Computed values

[r²SCAN+rVV10] V2MoO8 (Cmm2), no spin: computed least direct gap = 1.74 eV
[perturbation theory (r²SCAN)] ThCoSb (F-43m), temperature: 900, bands: hse06, carriers: holes, doping: 19: electronic permittivity, as AMSET was given it = 21.3
[ensemble Monte Carlo (on r²SCAN's valleys corrected by HSE06)] Li2Cd3GeTe3SeS2 (No. 1), bands: hse06, direction: fastest, kelvin: 300, field: 100, length: 50: maximum drift velocity of electrons = 0.99 10⁷ cm/s, field at which electrons reach 90% of their maximum velocity = 91 kV/cm, fall of the electrons' velocity between the field of its maximum and twice that field = 13 %, drift velocity of electrons at 100 kV/cm = 0.93 10⁷ cm/s, mean energy of electrons at 100 kV/cm = 0.118 eV, mean velocity of electrons over their first 50 nm at 100 kV/cm = 0.94 10⁷ cm/s
[r²SCAN+DMFT at 600 K, paramagnetic, with an assumed rate for phonons] LiNi8O9 (R-3), double counting: following, bands: r2scan, kelvin: 600: resistivity at 600 K by DMFT = 462 μΩ cm, Seebeck coefficient at 600 K by DMFT = 70 μV/K
[DFT (r2SCAN)] CsLi2Tl2ScF8 (No. 164): energy of formation = -3.09 eV per atom
[DFT (r2SCAN)] Na2TiF6 (R3): shear modulus = 16 GPa, Young's modulus = 40 GPa
[DFT (r2SCAN)] W2CuGaAl4 (P2221): bulk modulus = 168 GPa
[r²SCANh] GaAl3P2S3 (No. 4): volume = 21.5 Å³ per atom
[DFT (r2SCAN)] IrV2O6(101) slab (No. 136): surface energy = 0.95 J/m²
[hybrid DFT (HSE06)] Sr3V2O8 (strontium orthovanadate) (No. 166): volume = 14.1 Å³ per atom [expt.: volume 14.10 Å³/atom (diffraction)]
[r²SCAN+rVV10] CuCdPtO4 (P2/m): volume = 11.7 Å³ per atom
[hybrid DFT (HSE06)] Sn3Ge4Si (P-43m): computed least direct gap = 0.46 eV
[DFT (r2SCAN)] Ba2HgTaO6 (No. 225): shear modulus = 29 GPa, Young's modulus = 81 GPa
[DFT (r2SCAN)] WFe2B3 (No. 63): largest atomic moment = 2.07 μB, magnetisation = 0.00 T, size of the spin polarisation at Fermi level = 0.00 %, lead of parallel spins over the best other order = -9 meV per magnetic atom
[DFT (r2SCAN)] Sr5Ru2O9 (I4/mmm), no spin: volume = 14.1 Å³ per atom
[DFT (r2SCAN)] Cs2Li2SnO4(001) slab (No. 2): surface energy = 0.37 J/m²
[DFT (r2SCAN)] Pr22ThOs7Tl4 (Cmc21): density = 9.09 g/cm³, energy above competing phases = 20 meV/atom, states at Fermi level = 0.86 per eV per atom
[hybrid DFT (HSE06)] CaZr(AsO4)2 (No. 119): lattice thermal conductivity along a at 300 K by the Boltzmann equation in HSE06 = 7.24 W/(m K), lattice thermal conductivity along b at 300 K by the Boltzmann equation in HSE06 = 7.24 W/(m K), lattice thermal conductivity along c at 300 K by the Boltzmann equation in HSE06 = 10.79 W/(m K), free path beyond which half of the heat is carried at 300 K by the Boltzmann equation in HSE06 = 28.5 nm, mean lattice thermal conductivity with one isotope of each element at 300 K by the Boltzmann equation in HSE06 = 8.46 W/(m K), share of the heat-carrying phonons' scattering that is by four-phonon collisions at 300 K by the Boltzmann equation in HSE06 = 5.9 %
[DFT (r2SCAN)] FeCo2 (No. 139): bulk modulus = 200 GPa
[DFT (r2SCAN)] Sc2MgO (No. 166): bulk modulus = 81 GPa
[r²SCAN+rVV10] In7Ir9S24 (C2/m), no spin: volume = 20.4 Å³ per atom
[DFT (r2SCAN)] Zr2Si3(112) slab (No. 59): work function = 4.20 eV
[r²SCAN+U] SrMn(CO3)2 (P63/m): largest atomic moment = 4.29 μB, magnetisation = 0.00 T, lead of parallel spins over the best other order = -4 meV per magnetic atom
[DFT (r2SCAN)] K2Pb3ThF12 (No. 174): bulk modulus = 59 GPa
[hybrid DFT (HSE06)] Nd4NiSi3O13 (No. 173) (remark: 4f levels left out): computed band gap = 4.96 eV
[DFT (r2SCAN)] SrClF5(001) slab (No. 2): ionization potential = 8.45 eV
[DFT (r2SCAN)] SmS2 (C2/m): density = 4.88 g/cm³, energy above competing phases = 22 meV/atom [expt.: SmS2 (cubic): density 5.66 g/cm³]
[r²SCAN+rVV10] AcBi2 (P21/c): bulk modulus = 46 GPa
[AMSET without the carriers' screening of phonons (r²SCAN's bands fitted to HSE06's, with spin-orbit coupling)] GeSbSe (No. 52), temperature: 600, bands: hse06, carriers: electrons, doping: 19: rate at which polar phonons scatter electrons in the pure crystal at 600 K = 82.8 per ps, Seebeck coefficient with 10¹⁹ electrons per cm³ at 600 K by AMSET = -366 μV/K
[r²SCAN+rVV10] Ni2AlGe2 (No. 156): energy of formation = -0.26 eV per atom
[DFT (r2SCAN)] Li2Cu4AlSi (No. 123): volume = 12.0 Å³ per atom
[DFT (r2SCAN)] BaAg4Cd (No. 187): volume = 23.4 Å³ per atom